Compound	Space group	Case	Functional	Remark	E$_{vac}$ − E$_{F}$ [eV]	experiment
Th2S3-type titanium sesquioxide(100) slab	-	film thickness 7.8 Å	LAK	-	4.41	Ti2O3 (R-3c): work function = 3.9 eV (single crystal, (10-12) face, UHV cleaved)
tetragonal LuRu$_{2}$Si$_{2}$(100) slab	I4/mmm	film thickness 6.2 Å	DFT (r2SCAN)	-	4.47	-
rhombohedral NbW$_{4}$(0001) slab	R$\bar{3}$m	film thickness 13.9 Å	PW91	-	4.21	-
α-elemental iron(110) slab	-	film thickness 13.8 Å	DFT-PBEsol	-	4.97	work function = 5.12 eV ((110) face)
BaAlSi	P-6m2	(11-20) surface, 6.4 Å film	DFT (r2SCAN)	-	3.07	-
white tin (elemental tin)	-	(100)-oriented surface, film thickness 14.5 Å	r2SCAN+SOC	-	4.16	work function = 4.4 eV ((100) face)
TiAl$_{2}$	-	slab cut parallel to the (001) plane, ~12 Å thick, outermost Al replaced by Ge	WC	-	3.91	-
orthorhombic HfPdSi(010) slab	Pnma	film thickness 7.8 Å	DFT-PBEsol	-	4.42	-
tetragonal Ta$_{2}$Si (ditantalum silicide)	I4/mcm	(101)-oriented surface, film thickness 3.9 Å	DFT (LDA)	-	4.39	-
trigonal FeCoNi(11$\bar{2}$0) slab	P3m1	film thickness 6.3 Å	PW91	-	3.99	-
trigonal CoPtNi(11$\bar{2}$0) slab	P3m1	film thickness 6.6 Å	DFT-PBEsol	-	4.85	-
rhombohedral FePd (iron palladium)	R$\bar{3}$m	(11$\bar{2}$0)-oriented surface, film thickness 5.4 Å	DFT-PBE	-	4.43	-
TiTaC2	R-3m	(11-20) surface, 6.2 Å film	DFT-PBE	-	4.04	-
ThPd$_{2}$Si$_{2}$	-	slab cut parallel to the (100) plane, ~10 Å thick, outermost Pd replaced by Ni	DFT (LDA)	-	4.15	-
AuCu3-type LaPd$_{3}$(111) slab	-	film thickness 9.8 Å	DFT (r2SCAN)	-	3.46	-
monoclinic WMo$_{2}$Ge$_{4}$Si$_{2}$(001) slab	C2/m	film thickness 12.5 Å	DFT-PBE	-	4.42	-
TiNbO4	Cmmm	(100) surface, 9.9 Å film	DFT-PBEsol	-	4.78	-
orthorhombic W$_{2}$Re(001) slab	Fmmm	film thickness 6.6 Å	DFT-PBEsol	-	4.94	-
monoclinic HfPtS$_{2}$Te$_{2}$	Pm	free-standing 2D crystal, 2-layer	DFT (LDA)	doubtful	4.75	-
rhombohedral AlCu(10$\bar{1}$0) slab	R$\bar{3}$m	film thickness 6.4 Å	DFT-PBEsol	-	4.39	-
monoclinic CuAu$_{2}$(001) slab	C2/c	film thickness 6.8 Å	DFT-PBEsol	-	5.15	-
tetragonal Ta$_{2}$Ga$_{3}$(100) slab	P4/m	film thickness 22.1 Å	DFT (r2SCAN)	-	4.25	-
TiPtSe$_{3}$Te	-	iodine substitutional on tellurium in a sheet, 1 of 6 replaced	DFT (r2SCAN)	doubtful	4.87	-
monoclinic Ga$_{3}$AlN$_{4}$(010) slab	C2/m	film thickness 6.0 Å	DFT-PBE	doubtful	4.78	Al0.25Ga0.75N (alloy, P63mc): work function = 3.2 eV (film, (0001) face, Si-doped n-type, Al/Ga-polarity, 20 nm strained on GaN, cleaned surface, UPS)
trigonal CrMnTe$_{2}$(10$\bar{1}$0) slab	P$\bar{3}$m1	film thickness 10.6 Å	DFT-PBEsol	-	4.59	-
Pd	-	(001) film, about 10 Å thick, with Cu for the outermost Pd	DFT-PBEsol	-	4.57	-
TiNbB2	Pmn21	(100) surface, 7.7 Å film	DFT-PBE	-	3.86	-
tetragonal SnSb (tin antimonide)	I$\bar{4}$m2	(100)-oriented surface, film thickness 8.9 Å	DFT (r2SCAN)	-	4.37	-
monoclinic HfTiSi$_{2}$(010) slab	P2$_{1}$/m	film thickness 3.7 Å	DFT-PBE	-	4.16	-
orthorhombic Nb$_{2}$AsP(010) slab	Imm2	film thickness 6.9 Å	DFT-PBE	-	4.60	-
CoNi2Si6	P-3m1	(10-10) surface, 9.9 Å film	DFT-PBE	-	4.78	-
rock-salt titanium mononitride(001) slab	Fm$\bar{3}$m	film thickness 8.4 Å	DFT-PBEsol	-	2.84	TiN (Fm-3m): work function = 3.75 eV